{"formula": "LaTaO₄ (lanthanum tantalum oxide)", "sg": "I4₁/amd", "xc": "DFT (PBE)", "formation energy per atom [eV per atom]": -3.18}
{"formula": "SrZnF₄ (strontium zinc fluoride)", "sg": "I4₁/a", "xc": "r2SCAN meta-GGA", "average volume per atom [Å³ per atom]": 14.4, "expt.": "volume = 14.42 Å³/atom (diffraction)"}
{"formula": "LiAlCrVO7", "sg": "C2", "xc": "r2SCAN meta-GGA", "density [g cm⁻³]": 3.36, "E_coh [eV per atom]": 5.50}
{"formula": "Cs2AuInCl6", "sg": "I4/mmm", "xc": "HSE06 hybrid DFT", "computed minimum direct band gap [eV]": 2.46}
{"formula": "LiLuZnWO6", "sg": "R3", "xc": "r2SCAN meta-GGA", "average volume per atom [Å³ per atom]": 11.4}
{"formula": "LiBO₂", "sg": "I4̄2d", "xc": "DFT (PBE)", "total magnetic moment per atom [μ_B/atom]": 0.00}
{"formula": "Mg₂MnH₇ (magnesium manganese hydride)", "sg": "Imm2", "xc": "r2SCAN meta-GGA", "average volume per atom [Å³ per atom]": 7.2}
{"formula": "AgCoF₅ (silver cobalt fluoride)", "sg": "C2/m", "xc": "r2SCAN+U", "density [g cm⁻³]": 4.38, "energy above the convex hull of competing phases [meV per atom]": 8}
{"formula": "Co3V3O8", "sg": "R-3m", "xc": "r2SCAN meta-GGA", "remark": "the magnetic order is undecided", "total magnetic moment per atom [μ_B/atom]": 0.29}
{"formula": "Li₅NS", "sg": "P6₃/mmc", "xc": "HSE06 hybrid DFT", "computed electronic band gap [eV]": 3.44}
{"formula": "La₂Ru₂Cl (lanthanum ruthenium chloride)", "sg": "P6̄m2", "xc": "r2SCAN+rVV10", "average volume per atom [Å³ per atom]": 26.1}
{"formula": "KNbS2", "sg": "P63/mmc", "xc": "HSE06+D3", "average volume per atom [Å³ per atom]": 18.8, "expt.": "volume = 19.65 Å³/atom (diffraction)"}
{"formula": "K₄ZnBi₂ intermetallic", "sg": "R3̄m", "xc": "DFT (PBE)", "density [g cm⁻³]": 3.28, "energy above the convex hull of competing phases [meV per atom]": -32, "E_coh [eV per atom]": 1.75}
{"formula": "luzonite Cu₃AsS₄", "case": "compare: mixture", "xc": "DFT (PBEsol)", "PBEsol band gap [eV]": 0.00, "expt.": "band gap = 1.2 eV"}
{"formula": "CsCrO₃Br", "sg": "C2/m", "xc": "r2SCAN+U", "average volume per atom [Å³ per atom]": 24.9}
{"formula": "UB (uranium boride)", "sg": "Cmcm", "xc": "DFT (PBE)", "total magnetic moment per atom [μ_B/atom]": 0.00}
{"formula": "RaVHO₂", "sg": "Cmcm", "case": "bands: r2scan", "xc": "constrained RPA (on r2SCAN's bands without spin)", "cRPA Hubbard U for the frontier d bands [eV]": 3.1, "cRPA Hund's coupling J for the frontier d bands [eV]": 0.35, "cRPA U/W ratio of the frontier d bands": 0.92, "energy cost of moving an electron between two ions divided by the hopping broadening of its orbitals": 1.69}
{"formula": "Rb2C2O4", "sg": "Cmmm", "xc": "r2SCAN meta-GGA", "total magnetic moment per atom [μ_B/atom]": 0.00}
{"formula": "LiOsMoO₆ (lithium osmium molybdenum oxide)", "sg": "P4₂nm", "xc": "r2SCAN meta-GGA", "largest atomic magnetic moment [Bohr magnetons]": 1.02, "spontaneous magnetization [T]": 0.00, "energy of the lowest non-ferromagnetic order relative to the ferromagnetic state [meV per magnetic atom]": -167}
{"formula": "Pa(BH₄)₄", "sg": "I4̄2m", "xc": "r2SCAN meta-GGA", "remark": "the magnetic order is undecided", "largest atomic magnetic moment [Bohr magnetons]": 0.81, "spontaneous magnetization [T]": 0.08, "abs((N_↑ − N_↓)/(N_↑ + N_↓)) at EF [%]": 100}
{"formula": "SrOs4Si4", "sg": "P42/nmc", "xc": "r2SCAN meta-GGA", "total magnetic moment per atom [μ_B/atom]": 0.00}
{"formula": "Ba2YbI6", "sg": "P-62m", "xc": "HSE06 hybrid DFT", "computed electronic band gap [eV]": 2.45}
{"formula": "Ba₂Cr(BO₃)₂", "sg": "C2/m", "xc": "r2SCAN+U", "average volume per atom [Å³ per atom]": 13.8}
{"formula": "USc2Zr2Pt5", "sg": "Cmcm", "xc": "r2SCAN meta-GGA", "largest atomic magnetic moment [Bohr magnetons]": 2.00, "spontaneous magnetization [T]": 0.00, "abs((N_↑ − N_↓)/(N_↑ + N_↓)) at EF [%]": 0.0, "energy of the lowest non-ferromagnetic order relative to the ferromagnetic state [meV per magnetic atom]": -10}